DFT results

isotropic Eliashberg theory in r2SCAN predicts that CuNb2BSe2 (P3m1) (spin-orbit: if heavy) has a r2SCAN superconducting transition temperature from isotropic Eliashberg theory including any spin-orbit correction of 0.0 K.
r2SCAN+rVV10 gives NF3 (P6_3) a computed smallest direct gap of 7.51 eV.
r2SCAN gives the (001) surface of Ga2OF4 (P21/c) a valence band maximum below the vacuum level of 7.44 eV.
HSE06 predicts that spinel Zr3N4 has a cell volume per atom of 13.5 A^3/atom. In the lab, Zr3N4 (I-43d) shows a volume of 10.94 Å³/atom (diffraction).
r2SCAN gives GeOF2 (Pna21) a ρ of 3.48 g cm⁻³, an energy relative to the most stable decomposition products of 25 meV atom⁻¹ and an energy of cohesion of 4.36 eV/atom.
HSE06 predicts that Cd2SnSiAs4 (I-4) has a cell volume per atom of 26.1 A^3/atom.
r2SCAN predicts that Ta3Re2B2(111) (Cmmm) has a workfunction of 4.84 eV.
Boltzmann equation in r2SCAN+U predicts that MgNiMnF6 (Pna2_1) has a relative contribution of phonon coherences to the lattice thermal conductivity at room temperature (BTE, r2SCAN+U) of 13.40 % and a mean relative phonon linewidth at room temperature (BTE, r2SCAN+U) of 1.85 %.
r2SCAN predicts that AgZn3(111) (P-4m2) has a surface energy of 0.98 J m⁻².
Boltzmann equation in r2SCAN, with Rh's mass set to 27 gives RhBO3 (R-3c) (temperature: 300, mass of: Rh, mass: 27.0) a directionally averaged κL at room temperature from the r2SCAN phonon BTE with one element's mass altered of 72.24 W/m-K, a r2SCAN Boltzmann-transport lattice thermal conductivity κl along the best-conducting direction at room temperature after mass substitution on one element of 75.73 W/m-K, a lowest directional κL at room temperature (r2SCAN, phonon BTE, mass of one element altered) of 70.49 W/m-K, a κ_lat anisotropy ratio (max/min) at room temperature from the r2SCAN phonon BTE with mass substitution on a single element of 1.07, a mean phonon thermal conductivity of the isotopically pure crystal at room temperature from the Boltzmann transport equation in r2SCAN, with the mass of one element altered of 73.56 W/m-K and an average phonon linewidth-to-frequency ratio at room temperature from the r2SCAN Boltzmann transport equation with the mass of one element modified of 0.30 %.
r2SCAN+U gives RaNiO(O2) (Cmc2_1) a largest atom-resolved magnetic moment of 1.53 μB, a spontaneous magnetization of 0.00 T and a magnetic energy difference ΔE = E_other − EFM (lowest-energy other order) of -355 meV per magnetic atom.
r2SCAN gives Ti2Co2Ir2BeZn (R-3m) a largest atom-resolved magnetic moment of 0.80 μB, a spontaneous magnetization of 0.00 T, an absolute value of the spin polarization at EF of 0.00 % and a magnetic energy difference ΔE = E_other − EFM (lowest-energy other order) of -13 meV per magnetic atom.
r2SCAN gives ReOs2Al3Ge2 (P4mm) a ρ of 11.80 g cm⁻³, an energy of cohesion of 5.63 eV/atom and a density of states at the Fermi level of 0.018 per eV per atom.
r2SCAN gives MnFeSi4 (Cmce) a shear modulus of 134 GPa and an elastic modulus (E) of 320 GPa.
r2SCAN+U predicts that LiCuO2 (I4/m) has a cell volume per atom of 11.7 A^3/atom.
r2SCAN predicts that the (001) surface of NaCoPtO4 (P4122) (no spin) (remark: may be polar) has a surface energy of 1.46 J m⁻².
r2SCAN+rVV10 gives Cs3Rb5(SeH)4I4 (R3m) a magnetic moment per atom of 0.00 Bohr magnetons per atom.
r2SCAN predicts that Sb2S5 (P2_1) has an ion-clamped dielectric constant (r²SCAN) of 6.72.
Boltzmann equation in r2SCAN, with Zn's mass set to 28 predicts that Zn2SiS2 (Imm2) (temperature: 300, grain: 20, mass of: Zn, mass: 28.0) has an average lattice thermal conductivity at room temperature for a grain size of 20 nm (BTE, r2SCAN, atomic mass of one element modified) of 4.30 W/m-K.
r2SCAN+rVV10 gives RuAsSe(010) (Pc) a surface energy of 1.17 J m⁻².
r2SCAN predicts that Mg2Au (P4/nmm) has a second-highest principal plasma energy divided by the highest of 0.96, a flat-surface solar absorptance of 18 %, a daylight transmittance at a film thickness of 10 nm of 27 %, a Q_LSP (−ε′/ε″) at 300 nm of 1.91, a reflectance at 300 nm of 69 % and a difference in %R between polarizations (λ = 300 nm) of 6 points.
DD-r2SCANH with spin-orbit coupling predicts that SrCdO2 (R-3m) has a computed bandgap of 4.08 eV.
r2SCAN predicts that Sr3Nb3Mo4Se14F3 (P-6) has a ρ of 5.57 g cm⁻³, an energy relative to the most stable decomposition products of 67 meV atom⁻¹ and an energy of cohesion of 4.68 eV/atom.
r2SCAN+rVV10 predicts that Ag2SiO3 (Pca21) has a cell volume per atom of 13.2 A^3/atom. In experiments on Ag2SiO3 (P212121), the volume is 13.35 Å³/atom (diffraction).
r2SCAN predicts that Heusler Fe2VGe has a magnetic moment per atom of 0.00 Bohr magnetons per atom.
Boltzmann equation in r2SCAN predicts that NiPd3O8 (P4332) (temperature: 300) has a r²SCAN-calculated mean κph at room temperature of 54.4 W/m-K, a smallest principal value of the lattice thermal conductivity tensor at room temperature from the Boltzmann transport equation with r²SCAN of 54.43 W/m-K, a κL anisotropy (max/min) at room temperature from the r²SCAN phonon BTE of 1.00, an average phonon broadening relative to mode frequency at room temperature from the BTE with the r2SCAN functional of 0.20 % and an off-diagonal share of the lattice thermal conductivity at room temperature from r2SCAN Boltzmann transport of 1.00 %.
PBEsol gives orthorhombic CrB a cell volume per atom of 8.1 A^3/atom. Experimentally, it has a volume of 8.55 Å³/atom (diffraction).
r2SCAN predicts that Ba3LaRuO6 (R-3c) has a formation energy of -2.67 eV/atom.
strained cells' stresses (r2SCAN) predicts that Ag2SiTe3 (Cc) (temperature: 600, bands: hse06, carriers: electrons, doping: 19) has a longitudinal modulus M passed to AMSET of 61 GPa.
r2SCAN gives LiGaGe2N4 (I-4) a ρ of 5.29 g cm⁻³, an energy relative to the most stable decomposition products of 7 meV atom⁻¹ and an energy of cohesion of 4.41 eV/atom.
revTPSS gives TaPt2 (Cmcm) a ρ of 19.98 g cm⁻³ and a density of states at the Fermi level of 0.43 per eV per atom.
PBEsol predicts that Ni3N (R-3c) has a shear modulus of 79 GPa and an elastic modulus (E) of 209 GPa.